{"compound": "rhombohedral AlLuSc2O6", "space_group": "R3", "method": "PW91", "remark": "doubtful: it includes the strain energy of another functional's geometry", "E_form [eV/atom]": -3.56}
{"compound": "tetragonal Cr2ReO6", "space_group": "P42/mnm", "method": "PBE+U", "average volume per atom [A^3/atom]": 10.8, "expt.": "volume = 10.22 Å³/atom (diffraction)"}
{"compound": "trigonal NbTi5N6", "space_group": "P-3m1", "method": "PBE+SOC", "calculated VBM–CBM gap [eV]": 0.00}
{"compound": "orthorhombic Na2Sb2O3Se", "space_group": "Imm2", "method": "PBE+D3(BJ)", "remark": "doubtful: the cell isn't fully relaxed", "average volume per atom [A^3/atom]": 19.2}